{"compound": "monoclinic Ba2BiTaO6", "system": "-0.5% biaxial strain in the (100) plane", "method": "HSE06@PBE", "remark": "doubtful: the step to a band edge, which was taken from another method's bands, may not hold here", "calculated band gap [eV]": 3.6, "expt.": "Ba2BiTaO6 (R-3): band gap = 3.2 eV (film, 40 nm, optical absorption)"}
{"compound": "GeSi3O8", "space_group": "Cmmm", "system": "-1.5% biaxial strain in the (001) plane", "method": "GGA-PBEsol", "calculated band gap [eV]": 4.0}